DFT results

* rock-salt UBi: HISS volume 35 Å³/atom; vs expt.: volume 32.22 Å³/atom (diffraction)
* Mn2 S3 in R-3c, no. 167, at 4.5 GPa: LDA net moment 0.0 μB/atom
* low quartz (SiO2): non-SCC DFTB (tight binding) volume 12 Å³/atom; vs expt.: volume 12.55 Å³/atom (diffraction)
* C6H6N4O2 in P-1: HSE06+D3 theoretical smallest direct gap 4.043 eV
* ordered VPtS3Te0.5Se0.5 in Cm, no. 8, cell parameters taken from Nb2Pt2S6TeSe: mTASK theoretical band gap 0.0 eV
* Ca2Sc3S6 in C2/m: r2SCAN energy of formation -2.3 eV/atom
* Co5 Cu2 Ni3 in Amm2, no. 38: EAM (force field) lowest optical phonon at the zone centre (negative if imaginary) 74.94 cm⁻¹
* Cr2 O8 Pb1 Sr1 in I-4m2, no. 119: CAM-B3LYP+SOC bulk modulus 64 GPa
* Ba2 La1 O6 Ru1 in R-3, no. 148, +1% uniaxial deformation along [0001]: LDA largest spin moment on one atom 1.874 μB; vs expt.: unstrained Ba2 La1 O6 Ru1 (P-1): ordered moment 1.96 μB (powder, for Ru, neutron diffraction)
* P1 Ti3 in I-4, no. 82: r2SCAN density of states within about 0.4 eV of the Fermi level 0.791 states/eV per atom
* Fe3In in Fm-3m: PBEsol (remark: doubtful) density 8.946 g/cm³
* Al1 Co3 Fe2 in P-3m1, no. 164: r2SCAN theoretical band gap 0.0 eV